Compound; Space group; System; Theory; Remark; Average volume per atom [Å^3/atom]; experimental value
FrRb2NbTe4; I-42m; -; DFT (r2SCAN); -; 46; -
ordered In₀.₈Ga₀.₂Sb; R3̄m, #166; at p = 1 GPa; DFT-PBEsol; -; 26; -
AgF₂H; R3̄m, #166; -; PET-MAD-S 1.6 (machine-learned potential); -; 14; -
Hf₂TiPd₄Bi₄; Pm, #6; -; PET-OMAD-S (machine-learned potential); -; 21; -
Pb₃Sn₂HgSe₆; C2/m, #12; -; DFT-PBEsol; -; 27; -
C₂H₁₂Tl₂N₂; P2₁/c, #14; -; PET-MAD-S 1.6+D3(BJ) (machine-learned potential); -; 11; -
In₅GaNAs₅; Cm, #8; at p = 2 GPa; DFT-PBEsol; -; 24; -
C₂H₆Hg; P2₁/c, #14; at p = 0.5 GPa; r2SCAN+D3(BJ); -; 10; -
ordered Co₂Si₀.₅Ge₀.₅; Pmn2₁, #31; -; DFT-PBEsol; -; 11; -
bcc Cu; -; at p = 2 GPa; PET-OMat-S (machine-learned potential); -; 12; Cu (Fm-3m) at ambient pressure: volume 11.81 Å³/atom (diffraction)
MnSTe; F-43m; -; vdW-DF-cx; -; 19; -
TiFeNiAl; F4̄3m, #216; -; mBEEF; doubtful; 12; -
CaK₂Se₂; P3̄m1, #164; +1.6% equibiaxial strain in (101̄0); DFT (r2SCAN); -; 32; -
Na2HgSnS2Te2; Fmm2; -; DFT-PBEsol; -; 32; -
ordered Ta₀.₅Nb₀.₅; Pmm2, #25; -; DFT-PBEsol; -; 18; -
Mg3Hg4Se2Te5; R3m; -1.6% uniaxial strain along [0001]; hybrid DFT (HSE06); -; 32; -